Calculated properties

monoclinic Ge<sub>2</sub>SeS (P2<sub>1</sub>/m) by r2SCAN with spin-orbit coupling → band gap by r2SCAN with spin-orbit coupling 0.00 eV
hexagonal Ti<sub>2</sub>VC<sub>3</sub> (titanium vanadium carbide) (P6<sub>3</sub>/mmc) by r²SCAN → net moment 0.10 μB/atom
tetragonal CaSO<sub>4</sub> (I4<sub>1</sub>/amd) by DD-r2SCANH → excess of the least direct gap over the band gap by DD-r2SCANH 0.00 eV
monoclinic Ta<sub>3</sub>NbMo<sub>2</sub>C<sub>2</sub>N<sub>4</sub> (Pm) by r2SCAN, with independent particles → film's extinction coefficient k at 365 nm 2.07, film's refractive index n at 365 nm 3.11
trigonal LiZr<sub>3</sub>Co<sub>3</sub>SnBi<sub>2</sub> (P3m1) by r2SCAN+rVV10 → energy of formation -0.44 eV/atom
orthorhombic Ba<sub>2</sub>Sc<sub>2</sub>O<sub>5</sub> (barium scandium oxide) (Pbam) by r²SCAN → bulk modulus 108 GPa
tetragonal ZrGeO<sub>4</sub> (I4<sub>1</sub>/amd), temperature: 300 by Boltzmann equation in r2SCAN → mean lattice thermal conductivity at 300 K by the Boltzmann equation in r2SCAN 13.83 W/(m K), lattice thermal conductivity in its worst direction at 300 K by the Boltzmann equation in r2SCAN 13.01 W/(m K), ratio of the best direction's lattice thermal conductivity to the worst's at 300 K by the Boltzmann equation in r2SCAN 1.19, mean width of the phonons, as a share of their frequency, at 300 K by the Boltzmann equation in r2SCAN 1.40 %, share of the lattice thermal conductivity that is tunnelling between modes at 300 K by the Boltzmann equation in r2SCAN 4.00 %
RhSb3 (Im-3) by r²SCAN → volume 25.2 Å³/atom; vs experimental value: volume = 24.59 Å³/atom (diffraction)
monoclinic FeCoNi<sub>4</sub> intermetallic (C2/m) by r²SCAN → largest atomic moment 3.06 μB, magnetisation 1.34 T, size of the spin polarisation at Fermi level 56 %, lead of parallel spins over the best other order 76 meV per magnetic atom
monoclinic Ca<sub>5</sub>Sm<sub>2</sub>Rh intermetallic (P2<sub>1</sub>/m), (10-1) facet by GGA-PBEsol → surface energy 0.56 J/m2
orthorhombic Lu<sub>2</sub>SnS<sub>5</sub> (lutetium tin sulfide) (Imm2) by r²SCAN → bulk modulus 46 GPa
monoclinic Ag<sub>2</sub>AuRhS<sub>4</sub> (silver gold rhodium sulfide) (P2/m) by HSE → theoretical least direct gap 1.60 eV, density 6.66 g/cm³